ZrTe5 [Cmcm] | r2SCAN+D3(BJ) | lattice constant a: 4.024 Å | lattice constant b: 14.77 Å | lattice constant c: 13.65 Å | density: 5.969 g/cm³ | mean distance to the nearest neighbour: 2.884 Å | mean spacing of the layers: 7.386 Å [experimental value: a = 3.96, b = 14.5, c = 13.78 Å (powder X-ray diffraction, on the paper's own axes), density 6.079 g/cm³ (298 K, pycnometry)]
VS2 [P-3m1, no. 164], ultrathin sheet, 2 layers | DFT-LDA | work function: 5.80 eV
Al5CuNbTi [P4/mmm, no. 123], Ta substituting for Nb, 1 in 4 | optB88-vdW | density of states within about 0.4 eV of the Fermi level: 0.691 states/eV per atom
TaScO4 [Cmmm, no. 65] | DFT (r2SCAN) | theoretical widest gap near the Fermi level: 2.966 eV | theoretical gap between filled and empty levels: 2.966 eV
orthorhombic PdSi, Zn substituting for Si, 1 in 16 | DFT (PBE) | density of states within about 0.4 eV of the Fermi level: 0.265 states/eV per atom
Al, (0001) slab, about 12 Å thick, with Cu for the outermost Al | DFT (PBE) | work function: 4.60 eV
SnGeSi4O12 [C2, no. 5] | SevenNet-0 (machine-learned potential) | transverse speed of sound in a polycrystal: 3.024 km/s | elastic Debye temperature: 406.9 K
monoclinic Cr3Te4 | hybrid DFT (HSE06) | net moment: 1.43 μB per atom [experimental value: saturation moment per atom 0.986 μB (monoclinic)]
pyrite-type PdSe2, Sb substituting for Se, 3.12% Sb | DFT (r2SCAN) | density of states within about 0.4 eV of the Fermi level: 0.540 states/eV per atom
AlSc2N3 [Immm, no. 71] | PET-OMat-S (machine-learned potential) | bulk modulus: 209 GPa
ZnCaMgO3 [P3m1, no. 156], neutral O vacancy defect (next to 3 Mg and 1 Zn), 24-atom cell | DFT (r2SCAN) | theoretical widest gap near the Fermi level: 1.516 eV | theoretical gap between filled and empty levels: 1.516 eV
Al2Mg(010) surface [Cmmm, no. 65], 6.3 Å film | DFT (r2SCAN) | density of states within about 0.2 eV of the Fermi level: 0.636 states/eV per atom
TiO2-II(001) surface, 7.3 Å film | DFT (PBEsol) | theoretical smallest direct gap: 2.186 eV [experimental value: bulk TiO2 (anatase, I41/amd): smallest direct gap 3.98 eV (experiment quoted from earlier work)]
rutile MgF2 | DFT (PBE) | energy of formation: -3.55 eV per atom [experimental value: formation enthalpy -1123.4 kJ/mol, or -3.8811 eV/atom (298 K)]
ordered GaSe0.5S0.5 [P3m1, no. 156], ultrathin sheet, 1 layer | hybrid DFT (HSE06) (remark: doubtful) | ionization potential: 6.74 eV
SrNa2GeS4 [I-42m, no. 121] | PET-OMAD-S (machine-learned potential) | highest zone-centre vibration of the computed cell: 367.7 cm⁻¹